Formula	Symmetry	Method	Calculated E$_{g}$ [eV]	experimental value
CdK$_{2}$Na$_{2}$P$_{2}$	R-3m	r2SCAN+rVV10	1.0	-
AlBr$_{4}$Cu	P-42c	r2SCAN+D4	2.7	optical gap 4.39 eV (powder, diffuse reflectance onset)